At the DFT-PBEsol level, cubic LiZnAuSn in #216 (1.5 GPa) shows a computed electronic band gap of 0.0 eV.
According to DFT-PBE, hexagonal TaWMo2As4 in #187 has a computed electronic band gap of 0.0 eV.
According to DFT (LDA), rhombohedral Hf5C2N3 in #166 has a computed electronic band gap of 0.0 eV.
According to HSE06@PBE, monoclinic Cd6S3Se2Te in #8 (uniaxially strained by -1% along [001]) has a computed electronic band gap of 1.3 eV.
At the DFT-r2SCAN level, orthorhombic SrPbHfTiO6 in #25 (uniaxially strained by -1.2% along [100]) shows a computed electronic band gap of 2.8 eV.
At the DFT-PBE level, trigonal NaLiCu2Te2 in #164 shows a computed electronic band gap of 0.8 eV.
At the HSEsol level, rhombohedral Hg2Zn3S2Se3 in #160 shows a computed electronic band gap of 0.7 eV.
According to HSE06@PBE, tetragonal NaAlTe2 in #140 (biaxially strained by -1.5% in the (001) plane) has a computed electronic band gap of 1.8 eV.
At the DFT-PBE level, trigonal AlBiO4 in #154 shows a computed electronic band gap of 1.4 eV.
According to DFT (LDA), K6Si2O7 in P21/c (+1.6% uniaxial strain along [010]) has a computed electronic band gap of 3.5 eV.
According to DFT-PBE, tetragonal BaPbTi2O6 in #107 has a computed electronic band gap of 2.1 eV.
At the rev-vdW-DF2 level, tetragonal SnCdO2 in #129 shows a computed electronic band gap of 1.0 eV.
In experiments on unstrained PbSnO3 (Fd-3m), the band gap is 2.8 eV (powder, UV-vis diffuse reflectance). At the GW (G0W0 from PBE) level, cubic perovskite PbSnO3 in Pm-3m (on the lattice of BaSnO3) shows a computed electronic band gap of 2.0 eV.
In experiments on SnO2 (rutile, P42/mnm), the band gap is 3.6 eV (direct, low temperature). At the DFT-HSE06 level, SnO2 in P42/nmc shows a computed electronic band gap of 2.1 eV.
At the LAK level, orthorhombic BaIn2Al2 in #44 shows a computed electronic band gap of 0.0 eV.
In experiments on unstrained TiO2 (rutile, P42/mnm), the band gap is 3.02 eV. According to GFN1-xTB (tight binding), rutile titania in #136 (uniaxially strained by -1.5% along [001]) has a computed electronic band gap of 1.5 eV.
Experiment gives Sc2O3 (Ia-3) a band gap of 5.7 eV. At the DFT-PBEsol level, Sc2O3 in R-3c shows a computed electronic band gap of 4.2 eV.
At the DFT-HSE06 level, tetragonal KAgPbN2 in #115 shows a computed electronic band gap of 0.0 eV.
At the DFT-HSE06 level, α-beryllium chloride ((100)-plane biaxial strain: +2%, cell clamped out of plane) shows a computed electronic band gap of 7.9 eV.
According to DFT-PBE, orthorhombic yttrium orthoaluminate has a computed electronic band gap of 5.7 eV.
According to DFT-PBEsol, rhombohedral CaLa2HfZn4 in #166 (uniaxially strained by +2% along [0001]) has a computed electronic band gap of 0.0 eV.
According to PBE+D3(BJ), monoclinic Sn2S3Se in #11 ((001)-plane biaxial strain: -2.25%, cell clamped out of plane) has a computed electronic band gap of 0.7 eV.
At the DFT-PBE level, ZnSeO4 in Cmcm shows a computed electronic band gap of 1.8 eV.
According to DFT-PBEsol, HfTi3O8 in Imm2 has a computed electronic band gap of 2.0 eV.
At the WC level, tetragonal AuScSe2 in #141 shows a computed electronic band gap of 0.0 eV.
According to DFT-PBE, MnSnO4 in Cmmm has a computed electronic band gap of 0.0 eV.
At the revPBE level, nitratine (NaNO3) in R-3c (+1% uniaxial strain along [11-20]) shows a computed electronic band gap of 3.2 eV.
At the DFT-HSE06 level, monoclinic Ni2STe in #8 shows a computed electronic band gap of 0.0 eV.
Experiment gives ZrSe2 (P-3m1) a band gap of 1.2 eV. According to r2SCAN+rVV10, 1T-zirconium diselenide has a computed electronic band gap of 0.6 eV.
At the GW (G0W0 from PBE) level, orthorhombic Sn2SSe in #31 (biaxially strained by +2% in the (010) plane) shows a computed electronic band gap of 1.1 eV.
At the AM05 level, FeTeSe in Pmn21 (-1.5% uniaxial strain along [010]) shows a computed electronic band gap of 0.3 eV.
According to DFT-PBE, monoclinic FeCr2Se4 in #12 has a computed electronic band gap of 0.0 eV.